Calculated properties

Crystal & Symmetry & experiment & Method & Average volume per atom [Å³/atom] \\
\hline
orthorhombic Ti$_3$Si$_5$Sb & Pmmn & - & r²SCAN & 15 \\
monoclinic CaYSc$_4$O$_8$ & P2$_1$/m & - & r²SCAN & 12 \\
monoclinic FeSb$_8$(BF$_4$)$_7$F$_{36}$ & Pm & - & r2SCAN+rVV10 & 13 \\
monoclinic Dy$_2$MgHfO$_6$ & P2$_1$/c & - & r²SCAN & 12 \\
TlIn11Th2(BO3)14 & R-3 & - & r²SCAN & 11 \\
MgSnF6 & R-3 & - & rev-vdW-DF2 & 14 \\
IrPd2Al2Bi & I4/mmm & - & r²SCAN & 17 \\
cubic CsSnCl$_3$ & Pm$\bar{3}$m & volume 33.35 Å³/atom (diffraction) & r²SCAN & 34 \\
Li6Ag4Cd2In7AsS20 & I-4 & - & r2SCAN+rVV10 & 23 \\
Zr3O3N2 & C2/c & - & r²SCAN & 13 \\
monoclinic Y$_4$Bi$_2$O$_{11}$ & C2 & - & r²SCAN & 13 \\
orthorhombic FeAsO$_4$ & Cmcm & FeAsO4 (P21/c): volume 12.36 Å³/atom (diffraction) & r2SCAN+U & 12 \\
orthorhombic NaLiCuPO$_4$ & C222$_1$ & - & HSE & 12 \\
alpha-As2Te3 & C2/m & volume 28.35 Å³/atom (300 K, diffraction) & r2SCAN+rVV10 & 29 \\
tetragonal LaAl$_3$Te$_6$ & I422 & - & r²SCAN & 34 \\
orthorhombic NaCaVO$_4$ & Cmcm & volume 13.80 Å³/atom (diffraction) & r²SCAN & 14 \\